Simulation summary

formula  symmetry  experiment  theory  remark  result
tetragonal In2SnF4  I4/mmm  -  LDA  without LO-TO splitting  highest Γ-point phonon frequency 335 cm-1
orthorhombic CuAsSe  Pnma  CuAsSe (Pbcn): volume = 21.29 Å³/atom (diffraction)  PBEsol  -  mean atomic volume 21.0 Å³/atom
monoclinic Zr2ScFe3Pt6  C2/m  -  r²SCAN  -  average nearest-neighbor distance around Sc (CN = 12) 2.798 Å; average nearest-neighbor distance around Zr (CN = 12) 2.803 Å
BNbO4  F-43m  -  evGW@r2SCAN  -  calculated band gap 7.49 eV